compound; symmetry; case; expt.; method; remark; result
HgZn5S5Se; P3m1; -1.6% uniaxial strain along [0001]; -; GGA-PBEsol; -; "onset of strong absorption (10 per μm) 3.019 eV; reflectance at 589 nm 23.52 %; refractive index at 589 nm 2.866; extinction coefficient at 589 nm 0.209; refractive index at 193 nm 2.400; extinction coefficient at 193 nm 1.950"
trigonal strontium lead magnesium hydride (SrPbMgH6); P3m1; -; -; TM; -; "onset of strong absorption (10 per μm) 3.009 eV; reflectance at 589 nm 24.84 %; refractive index at 589 nm 2.988; extinction coefficient at 589 nm 0.000; refractive index at 193 nm 1.536; extinction coefficient at 193 nm 1.703"
monoclinic lanthanum indium copper telluride (LaInCu2Te4); P2/m; cell parameters taken from YInCu2Te4; -; r²SCAN; -; "onset of strong absorption (10 per μm) 1.382 eV; reflectance at 589 nm 36.48 %; refractive index at 589 nm 3.642; extinction coefficient at 589 nm 1.178; refractive index at 193 nm 1.486; extinction coefficient at 193 nm 1.947"
MgPbP2; I-42d; -; -; r2SCANh; -; "onset of strong absorption (10 per μm) 1.973 eV; reflectance at 589 nm 40.61 %; refractive index at 589 nm 4.336; extinction coefficient at 589 nm 0.854; refractive index at 193 nm 1.684; extinction coefficient at 193 nm 2.434"
tetragonal HgCdTl4Si2Te8; P-42m; -; -; SOGGA11-X; -; "onset of strong absorption (10 per μm) 3.019 eV; reflectance at 589 nm 26.60 %; refractive index at 589 nm 3.130; refractive index at 193 nm 1.890; extinction coefficient at 193 nm 2.372"
ST12 germanium; -; -1.5% (100) biaxial strain; unstrained Ge (Fd-3m): refractive index 4.0034 (at 9720 nm, 300 K); revPBE0; -; "onset of strong absorption (10 per μm) 2.139 eV; reflectance at 589 nm 49.54 %; refractive index at 589 nm 5.724; extinction coefficient at 589 nm 0.397; refractive index at 193 nm 1.110; extinction coefficient at 193 nm 3.135"
trirutile VTa2O6; -; +3% (001) biaxial strain; -; EV93; not the ground state; "onset of strong absorption (10 per μm) 1.252 eV; reflectance at 589 nm 13.70 %; refractive index at 589 nm 1.946; extinction coefficient at 589 nm 0.584; refractive index at 193 nm 2.041; extinction coefficient at 193 nm 1.408"
tetragonal Al2GeS; I-42d; 6 GPa; -; mBJ; -; "onset of strong absorption (10 per μm) 2.678 eV; reflectance at 589 nm 29.98 %; refractive index at 589 nm 3.420; extinction coefficient at 589 nm 0.040; refractive index at 193 nm 1.470; extinction coefficient at 193 nm 2.195"
CrSi2; Fddd; +1.12% shear strain between [010] and [100]; CrSi2 (P6222): refractive index 1.214 (at 193.7 nm, polycrystalline film, synchrotron ellipsometry); mBJ; -; "onset of strong absorption (10 per μm) 0.915 eV; reflectance at 589 nm 50.08 %; refractive index at 589 nm 4.342; extinction coefficient at 589 nm 2.501; refractive index at 193 nm 2.351; extinction coefficient at 193 nm 3.939"
tetragonal zinc selenate; I4_1/a; -; -; r2SCAN+D3(BJ); -; "onset of strong absorption (10 per μm) 4.397 eV; reflectance at 589 nm 11.07 %; refractive index at 589 nm 1.997; extinction coefficient at 589 nm 0.000; refractive index at 193 nm 1.983; extinction coefficient at 193 nm 0.552"
Ba3V2O8; R-3m; +1% uniaxial strain along [1-100]; -; HSE; -; "onset of strong absorption (10 per μm) 5.514 eV; reflectance at 589 nm 10.95 %; refractive index at 589 nm 1.989; extinction coefficient at 589 nm 0.000; refractive index at 193 nm 2.102; extinction coefficient at 193 nm 0.497"
monoclinic magnesium cadmium oxide (Mg2CdO3); P2/m; -; -; r²SCAN; -; "onset of strong absorption (10 per μm) 3.940 eV; reflectance at 589 nm 10.52 %; refractive index at 589 nm 1.960; extinction coefficient at 589 nm 0.000; refractive index at 193 nm 2.013; extinction coefficient at 193 nm 0.670"